DFT results

crystal	symmetry	system	method	remark	result	measured
PtPb₂	No. 225	lattice parameters set to PtIn₂ values	LDA	-	lowest zone-center optical phonon frequency (negative if imaginary) 137.9 cm-1	-
PdCuNiSn2	P3m1	-	r²SCAN	-	heat of formation -0.16 eV per atom	-
CaIrPd	No. 74	-	r²SCAN	-	λ 0.309; mean free path l_e of conduction electrons at 300 K 9.716 nm	-
Zr₂GaN	No. 166	-	OFR2	-	calculated bandgap 0.00 eV	-
Cu2SiCl6	R3	-	rVV10	-	effective mass of electrons 0.47 m₀	-
monoclinic Cu2GeS3	Cc	+1.6% uniaxial strain along [001]	HSE06	-	calculated minimum direct energy gap 1.174 eV	unstrained Cu2GeS3 (Cc): band gap = 1.65 eV (powder, 295 K, quantum-efficiency edge)
ZnAl₂GeO₆	No. 146	lattice parameters set to ZnAl₂SnO₆ values	r²SCAN	-	static dielectric constant κ 15.5	-
AlInSbBi	No. 25	(010)-plane biaxial strain: -2.4%, cell clamped out of plane	PET-OMAD-S+D3(BJ) (machine-learned potential)	without LO-TO splitting	highest-frequency Γ mode without LO–TO splitting 326 cm-1	-